[DFT (PBEsol)] Rh6ZnAgGa4 in I4/mmm: atomic volume = 14 Å³ per atom
[PET-MAD-S 1.6 (machine-learned potential)] Ba2MgCdZn2Se6 in C2/m, -1.6% biaxial strain in the (010) plane: atomic volume = 25 Å³ per atom
[DFT (r2SCAN)] K2CsBr3 in Immm: atomic volume = 41 Å³ per atom
[r2SCAN+rVV10] NiGe2 in Fm-3m: atomic volume = 15 Å³ per atom
[rVV10] PdCo2FeN in P4/mmm: atomic volume = 11 Å³ per atom
[MACE-MPA-0 (machine-learned potential)] AuAg2Y2Ca in I4mm: atomic volume = 24 Å³ per atom
[BLYP] AlAgLi2 in F-43m: atomic volume = 16 Å³ per atom; vs experimental value: volume = 16.00 Å³/atom (diffraction)
[DFT (r2SCAN)] AgHg2InS4 in I-42m: atomic volume = 25 Å³ per atom
[DFT (PBEsol)] RhZnF6 in R-3: atomic volume = 12 Å³ per atom
[DFT (PBEsol)] B3As2Sb in P3m1, -2.25% biaxial strain in the (10-10) plane: atomic volume = 14 Å³ per atom
[PET-OMat-S (machine-learned potential)] Zr3HfSc in Cm, +1.6% (001) biaxial strain: atomic volume = 23 Å³ per atom
[HISS] MnAgO2 in C2/m, -1% (100) biaxial strain (remark: not the ground state): atomic volume = 12 Å³ per atom
[DFT (LDA)] CaGeSeO6 in P312: atomic volume = 11 Å³ per atom
[GAM] HgIn4As4Se in R3m: atomic volume = 31 Å³ per atom
[DFT (LDA)] ScGe2InSeS4 in Cm: atomic volume = 21 Å³ per atom
[DFT (r2SCAN)] V3Ta2C2N3 in P3m1: atomic volume = 10 Å³ per atom
[DFT (PBEsol)] ZnCdMg4O6 in P-3m1, -2.4% uniaxial strain parallel to [0001]: atomic volume = 10 Å³ per atom
[PET-OMat-S (machine-learned potential)] ordered Sr2AsBr0.5I0.5 in R-3m: atomic volume = 35 Å³ per atom
[r2SCAN+SOC] SrCaAuAg in Amm2: atomic volume = 28 Å³ per atom
[PET-OMat-S (machine-learned potential)] Al7Ba2Si in P-4m2: atomic volume = 23 Å³ per atom
[MACE-MPA-0 (machine-learned potential)] NiAl2Si in P63/mmc: atomic volume = 14 Å³ per atom
[r2SCAN+rVV10] CsRbMg2Bi2 in P4mm: atomic volume = 37 Å³ per atom
[PET-MAD-S 1.6 (machine-learned potential)] A15 vanadium-gallium, +3% (001) biaxial strain: atomic volume = 14 Å³ per atom
[PET-OMat-S (machine-learned potential)] NaLi2BiI6 in R3, +3% biaxial strain in the (0001) plane: atomic volume = 38 Å³ per atom
[DFT (PBEsol)] Li2PtH6 (lithium hexahydridoplatinate(IV)) in Fm-3m, +2.4% (001) biaxial strain: atomic volume = 8 Å³ per atom
[DFT (PBEsol)] In2Ga2AlAs5 in I-4m2: atomic volume = 25 Å³ per atom
[DFT (PBEsol)] Rh2RuCuZr8 in I4/mmm: atomic volume = 19 Å³ per atom
[DFT (LDA)] Hg2PI2 in P-1: atomic volume = 30 Å³ per atom
[rigid-ion Morse (force field)] 2H-CuScO2 in P63/mmc: atomic volume = 13 Å³ per atom; vs experimental value: volume = 12.78 Å³/atom (11 K, diffraction)
[MACE-MPA-0+D3(BJ) (machine-learned potential)] beta-copper(I) tetraiodomercurate(II) in I-42m, -1.5% uniaxial strain parallel to [001]: atomic volume = 32 Å³ per atom; vs experimental value: unstrained Cu2HgI4 (I-42m): volume = 32.45 Å³/atom (diffraction)
[DFT (PBEsol)] PtNaPS4 in I4/mcm, pressurized to 0.5 GPa: atomic volume = 23 Å³ per atom
[HISS+SOC] CuAgCaSi2 in F222: atomic volume = 18 Å³ per atom